rev-vdW-DF2 gives RhPb (P6/mmm, no. 191) a formation energy of -0.03 eV/atom. Measurements on it find a formation enthalpy of -33 kJ/mol, or -0.171 eV/atom (high-temperature direct synthesis calorimetry).
hybrid DFT (HSE06) gives Ag7PbP3S12 (P2_1/c, no. 14) (based on the r2SCAN crystal structure) a calculated band gap of 2.67 eV. Experimentally, Ag7PbP3S12 (monoclinic) has a band gap of 2.09 eV.